Ca₂CdZnS₄ in P4/mmm was studied in LDA, where its volume equals 19.9 Å³ per atom.
Zr₆CN₃ in R3 (+0.75% uniaxial strain along [0001]) was studied in PBE, where its volume equals 14.8 Å³ per atom.
21R-silicon carbide in R3m was studied in PBEsol, where its volume equals 10.3 Å³ per atom. In the lab, SiC (P3m1) shows a volume of 10.34 Å³/atom (diffraction).
Within PET-OMAD-S+D3(BJ) (machine-learned potential), Ga₂TeSe in P-6m2 (-2% uniaxial strain along [11-20]) is found to have a volume of 25.2 Å³ per atom.
Within SevenNet-l3i5 (machine-learned potential), Ni₆GaSi in P4/mmm is found to have a volume of 11.1 Å³ per atom.
NiHI in P6₃/mmc (-0.75% uniaxial strain along [0001]) was studied in PBE, where its volume equals 18.0 Å³ per atom.
Ga₂AlSb₃ in Imm2 was studied in PET-OMat-S (machine-learned potential), where its volume equals 30.1 Å³ per atom.
Within Stillinger-Weber (force field), Cd₃SSeTe in Imm2 is found to have a volume of 28.6 Å³ per atom.
Within MACE-MPA-0+D3(BJ) (machine-learned potential), SnSiO4 in Cc (+1.2% uniaxial strain along [010]) is found to have a volume of 16.4 Å³ per atom.
Al₄Ga₃BN₈ in Pm was studied in PET-OMat-S (machine-learned potential), where its volume equals 10.5 Å³ per atom.
Within r²SCAN, WMoAl₁₀ in P312 (-0.75% uniaxial strain along [1-100]) is found to have a volume of 15.0 Å³ per atom.
ZrSi₅Ge₅C in Cm was studied in PBEsol, where its volume equals 19.8 Å³ per atom.
Within PBEsol+D3, rock-salt CsF in Fm-3m is found to have a volume of 25.8 Å³ per atom. As measured, it has a volume of 27.11 Å³/atom (diffraction).
Within PET-MAD-S 1.6 (machine-learned potential), LiNbO3-type lithium tantalate (+0.5% biaxial strain in the (0001) plane) is found to have a volume of 10.5 Å³ per atom. Experimentally, unstrained LiTaO3 (R3c) has a volume of 10.56 Å³/atom (diffraction).
WMoS2Se2 in Cm (-0.8% uniaxial strain along [010]) was studied in GFN1-xTB (tight binding), where its volume equals 18.0 Å³ per atom.
Within MACE-MPA-0 (machine-learned potential), SnGeSi3 in R3m (+2% biaxial strain in the (0001) plane) is found to have a volume of 24.4 Å³ per atom.
ZrTiN₂ in P4/mmm (-2.4% biaxial strain in the (001) plane) was studied in PBE, where its volume equals 10.6 Å³ per atom.
Within r²SCAN, SrPb₃ in Pm-3m (+2% biaxial strain in the (111) plane) is found to have a volume of 32.3 Å³ per atom. In the lab, unstrained SrPb3 (P4/mmm) shows a volume of 30.84 Å³/atom (diffraction).
Within r²SCAN, Pd4Se in P-421c is found to have a volume of 15.9 Å³ per atom.
Within PET-OMAD-S (machine-learned potential), KNa₂Cl₃ in Immm (+3% uniaxial strain along [100]) is found to have a volume of 25.3 Å³ per atom.
Within PET-OMat-S (machine-learned potential), Ge₂STe in Pm (+0.8% biaxial strain in the (001) plane) is found to have a volume of 27.2 Å³ per atom.
BaSrZrSnO₆ in P4/mmm was studied in PBEsol, where its volume equals 14.1 Å³ per atom.
Within PBEsol, NiAu₄ in Im-3m is found to have a volume of 18.4 Å³ per atom.
CdMn3Te4 in P-3m1 (spins alternating (10-10) planes) was studied in PBE, where its volume equals 25.2 Å³ per atom.